Computed values

PET-OMAD-S (machine-learned potential) run on La₂O₃ (R3̄c, #167) finished: Voigt–Reuss–Hill shear modulus = 25.02 GPa, modulus of elasticity (Hill average) = 66.98 GPa, energy relative to the P3̄m1 phase = 4.94 meV per atom, VRH Poisson's ratio = 0.339, isotropic aggregate V_P = 4.127 km s⁻¹, polycrystalline transverse sound velocity = 2.039 km s⁻¹
PET-MAD-S 1.6 (machine-learned potential) run on BaBr₄Ca₂I₂ (C2, #5) finished: Voigt–Reuss–Hill shear modulus = 6.14 GPa, modulus of elasticity (Hill average) = 16.78 GPa, highest zone-center phonon frequency of the computed cell = 215.7 cm⁻¹, enthalpy of mixing ΔH_mix from the P3̄1m end members BaCa₂Br₆ and BaCa₂I₆ = -3.312 meV per atom, VRH Poisson's ratio = 0.366, isotropic aggregate V_P = 2.800 km s⁻¹
SevenNet-l3i5 (machine-learned potential) run on AsO₂Y₂ (I4/mmm, #139) finished: Voigt–Reuss–Hill shear modulus = 24.30 GPa, modulus of elasticity (Hill average) = 65.07 GPa, c11 = 143.3 GPa, c12 = 81.36 GPa, c13 = 16.49 GPa, c33 = 113.5 GPa
r²SCAN run on ScAgSe2 (P-3m1) finished: Voigt–Reuss–Hill shear modulus = 21.74 GPa, modulus of elasticity (Hill average) = 59.01 GPa, c11 = 113.0 GPa, c12 = 49.23 GPa, c13 = 46.92 GPa
rev-vdW-DF2 run on Cl₄CsK₂Li (Cmmm, #65) finished: Voigt–Reuss–Hill shear modulus = 9.38 GPa, modulus of elasticity (Hill average) = 24.19 GPa, highest zone-center phonon frequency of the computed cell = 230.3 cm⁻¹, VRH Poisson's ratio = 0.290, isotropic aggregate V_P = 3.532 km s⁻¹, polycrystalline transverse sound velocity = 1.921 km s⁻¹
PET-OMat-S (machine-learned potential) run on In4GaAl3Sb8 (P-4m2) finished: Voigt–Reuss–Hill shear modulus = 22.07 GPa, modulus of elasticity (Hill average) = 56.34 GPa, c11 = 76.07 GPa, c12 = 18.31 GPa, c13 = 32.25 GPa, c33 = 59.87 GPa
PET-OMat-S (machine-learned potential) run on In3Ga3P5As (P3m1) finished: Voigt–Reuss–Hill shear modulus = 35.38 GPa, modulus of elasticity (Hill average) = 89.24 GPa, c11 = 112.7 GPa, c12 = 37.35 GPa, c13 = 32.35 GPa, c33 = 132.2 GPa
PET-MAD-S 1.6 (machine-learned potential) run on CuInTe2 (Pmn21) finished: Voigt–Reuss–Hill shear modulus = 16.96 GPa, modulus of elasticity (Hill average) = 45.17 GPa, energy relative to the I4̄2d phase = 49.38 meV per atom, VRH Poisson's ratio = 0.332, isotropic aggregate V_P = 3.372 km s⁻¹, polycrystalline transverse sound velocity = 1.691 km s⁻¹; vs observed: CuInTe2 (I-42d): longitudinal speed of sound 3.52 km/s (at room temperature, by ultrasonic pulse-echo, on a polycrystal), transverse speed of sound 1.85 km/s (at room temperature, by ultrasonic pulse-echo, on a polycrystal); CuInTe2 (chalcopyrite, I-42d): Young's modulus 64 GPa (ultrasound); CuInTe2 (I-42d): Poisson's ratio 0.313
SevenNet-0 (machine-learned potential) run on TiTa2VC3 (R3m) (remark: doubtful: the cell is unstable against strain in DFT) finished: Voigt–Reuss–Hill shear modulus = 91.81 GPa, modulus of elasticity (Hill average) = 236.8 GPa, c11 = 332.6 GPa, c12 = 149.9 GPa, c13 = 123.9 GPa, c33 = 253.2 GPa
SevenNet-0 (machine-learned potential) run on CaIr₃Ti₂ (P4/mmm, #123) finished: Voigt–Reuss–Hill shear modulus = 31.77 GPa, modulus of elasticity (Hill average) = 88.70 GPa, c11 = 174.2 GPa, c12 = 127.8 GPa, c13 = 114.1 GPa, c33 = 221.9 GPa
EAM (force field) run on TaMo2Pt (Ama2) finished: Voigt–Reuss–Hill shear modulus = 91.24 GPa, modulus of elasticity (Hill average) = 243.4 GPa, highest zone-center phonon frequency of the computed cell = 317.2 cm⁻¹, enthalpy of mixing ΔH_mix from the Pm3̄n end members Mo₃Pt and Ta₃Pt = -54.40 meV per atom, VRH Poisson's ratio = 0.334, isotropic aggregate V_P = 5.077 km s⁻¹
PET-MAD-S 1.6 (machine-learned potential) run on Cd₇S₂Te₅ (R3m, #160) finished: Voigt–Reuss–Hill shear modulus = 13.46 GPa, modulus of elasticity (Hill average) = 36.48 GPa, c11 = 63.34 GPa, c12 = 31.44 GPa, c13 = 29.34 GPa, c33 = 71.75 GPa